Computed values

Ca$_2$AuSn (P4/mmm, tetragonal) by HSE -> calculated band gap 0.0 eV
Cs$_2$PdTe$_2$ (Immm, orthorhombic) by mBEEF -> formation energy -1.0 eV per atom
CsRbKNaS2 (Pmm2) by WC -> calculated band gap 2.3 eV
LiNbO3-type MgTiO$_3$ by GGA-PBEsol -> elastic constant C33 265.2 GPa, elastic constant C44 73.32 GPa, Poisson's ratio (Hill average) 0.289, longitudinal speed of sound in a polycrystal 8.487 km/s, transverse speed of sound in a polycrystal 4.626 km/s, elastic Debye temperature 709.2 K [expt.: MgTiO3 (R-3): Debye temperature = 687 K (from elastic constants, from the density and sound velocities measured by Liebermann); MgTiO3 (ilmenite structure, R-3): longitudinal speed of sound = 8.38 km/s (polycrystal), transverse speed of sound = 4.49 km/s (polycrystal)]
ordered In$_{0.25}$Ga$_{0.25}$Al$_{0.5}$P$_{0.75}$Sb$_{0.25}$ (Cm, monoclinic) by LDA (remark: doubtful: it includes the strain energy of another functional's geometry) -> formation energy -0.3 eV per atom
CuAgHgGeS$_3$Te (P1, triclinic) by HSE12s -> mean electron effective mass 0.13 electron masses
ZnSiN$_2$ (R3m, rhombohedral), sheared by +4.5% between the [1$\bar{1}$00] and [0001] axes by HSE -> calculated smallest direct gap 2.012 eV
Sc$_2$Si$_2$O$_7$ (P2$_1$/c, monoclinic), lattice parameters set to Y$_2$Si$_2$O$_7$ values by r²SCAN -> static dielectric constant 19
WRu$_2$In (P4/mmm, tetragonal) by GGA-PBEsol -> lowest optical phonon at the zone centre (negative if imaginary) 102.7 cm⁻¹
CaAg$_2$Au$_3$ (R3m, rhombohedral) by GGA-PBEsol -> formation energy -0.4 eV per atom
HfMn2Cu2Zn (Imm2) by WC -> calculated band gap 0.0 eV
Ni$_2$Al (P$\bar{6}$2m, hexagonal) by GGA-PBEsol -> calculated band gap 0.0 eV